1. HfSiC₂ (P3m1): RPBE hole effective mass mh* harmonically averaged over directions 0.885 m_e
2. As₃SbSeTe₅ (Cm): GGA-PBEsol (remark: doubtful: the gap is so narrow that the bands may be inverted) hole effective mass mh* harmonically averaged over directions 0.084 m_e
3. LaScTa₂O₈ (P2), constrained to the YScTa₂O₈ lattice: GGA-PBE (remark: doubtful) hole effective mass mh* harmonically averaged over directions 1.732 m_e
4. γ-GaSe: optB88-vdW hole effective mass mh* harmonically averaged over directions 0.165 m_e [experiment: GaSe (phase not stated): hole mass = 0.5 m_e (density-of-states, approximate value, p-type, Hall constant)]
5. ordered Mg₀.₆Zn₀.₄O (C2/m): GGA-PBE (remark: doubtful) hole effective mass mh* harmonically averaged over directions 0.972 m_e
6. ordered Mg₀.₂Zn₀.₈O (P6₃mc): r²SCAN hole effective mass mh* harmonically averaged over directions 0.992 m_e, energy measured from that of the P3m1 ordering with an unlike-pair fraction of 20% 0.263 meV/atom
7. Cd2Zn2S3Se (P3m1): r²SCAN hole effective mass mh* harmonically averaged over directions 0.445 m_e
8. NaLaMoO5 (P4/nmm): r²SCAN hole effective mass mh* harmonically averaged over directions 2.157 m_e
9. SrPbSi₂O₆ (P4/mmm): GGA-PBE hole effective mass mh* harmonically averaged over directions 0.674 m_e
10. WSe2 (P63/mmc), on the lattice of WS2: DFT-LDA hole effective mass mh* harmonically averaged over directions 0.842 m_e [experiment: WSe2 (monolayer, P63/mmc): hole mass = 0.45 m_e (monolayer, temperature dependence of Shubnikov-de Haas oscillation amplitude)]
11. HfTi3O8 (C2/m), +1.5% uniaxial strain along [010]: GGA-PBEsol hole effective mass mh* harmonically averaged over directions 2.210 m_e, energy difference ΔE with respect to the unstrained lattice 2.728 meV/atom, uniaxial stress (tension positive) 5.492 GPa
12. ordered SrTi₀.₅Hf₀.₅O₃ (P4mm): GGA-PBE (remark: doubtful) hole effective mass mh* harmonically averaged over directions 1.235 m_e
13. Zn₃In₂Si₃N₈ (Pm), -1% axial strain in the [100] direction: GGA-PBEsol (remark: doubtful) hole effective mass mh* harmonically averaged over directions 0.766 m_e
14. NaBiTi₂O₆ (P4mm): r²SCAN hole effective mass mh* harmonically averaged over directions 0.563 m_e, energy relative to the P4/mmm phase -43.20 meV/atom
15. KMgScN₂ (P4̄m2): PBE+rVV10L hole effective mass mh* harmonically averaged over directions 1.632 m_e, modulus of rigidity (Hill average) 21.97 GPa, VRH Young's modulus 57.19 GPa, elastic constant C11 124.6 GPa, elastic constant C12 57.11 GPa
16. CdZn3S2Se2 (Cmm2), +1.6% biaxial strain in the (100) plane: GGA-PBEsol hole effective mass mh* harmonically averaged over directions 0.268 m_e, energy difference ΔE with respect to the unstrained lattice 3.844 meV/atom, average in-plane stress (σxx + σyy)/2 (tensile > 0) 1.865 GPa
17. SiO₂ (I4/mmm), at a pressure of 9 GPa: GGA-PBE (remark: doubtful) hole effective mass mh* harmonically averaged over directions 1.779 m_e
18. ordered Sn₀.₅Si₀.₅O₂ (I4̄): PW91 (remark: doubtful) hole effective mass mh* harmonically averaged over directions 4.937 m_e
19. AgCu₅I₆ (Pm), -0.75% axial strain in the [010] direction: GFN1-xTB (tight binding) hole effective mass mh* harmonically averaged over directions 0.826 m_e, energy difference ΔE with respect to the unstrained lattice 0.240 meV/atom, uniaxial stress (tension positive) -0.338 GPa
20. Li₂ZnTiH₈ (P1̄), at a pressure of 5 GPa: GGA-PBEsol (remark: doubtful: the gap is so narrow that the bands may be inverted) hole effective mass mh* harmonically averaged over directions 0.865 m_e
21. Ba₂CaWO₆ (I4/m): GGA-PBE (remark: doubtful) hole effective mass mh* harmonically averaged over directions 5.573 m_e
22. SiCO₄ (Cc): GGA-PBEsol (remark: doubtful) hole effective mass mh* harmonically averaged over directions 3.687 m_e
23. ordered In₀.₅Ga₀.₂₅Al₀.₂₅As₀.₅P₀.₅ (Pmm2): DFT-LDA hole effective mass mh* harmonically averaged over directions 0.136 m_e
24. Y₂OSe₂ (Pnma): DFT-LDA hole effective mass mh* harmonically averaged over directions 0.638 m_e